DFT results

With GFN1-xTB (tight binding), we obtain for CuAu-ordered GaInP2 in P-4m2 a volume of 24 A^3/atom.
Calculations on monoclinic BiS3Sb in C2/m with r²SCAN+D3(BJ) yield a heat of formation of -0.4 eV per atom.
Calculations on Hf2ZrTiN4 in Cm (-1.5% biaxial strain in the (001) plane) with LDA yield a volume of 11 A^3/atom.
When unstrained Ti (P63/mmc) is measured, the volume is 17.66 Å³/atom (diffraction). With PET-OMat-S (machine-learned potential), we obtain for hcp Ti (ε_[11-20] = +1.5%, uniaxial) a volume of 17 A^3/atom.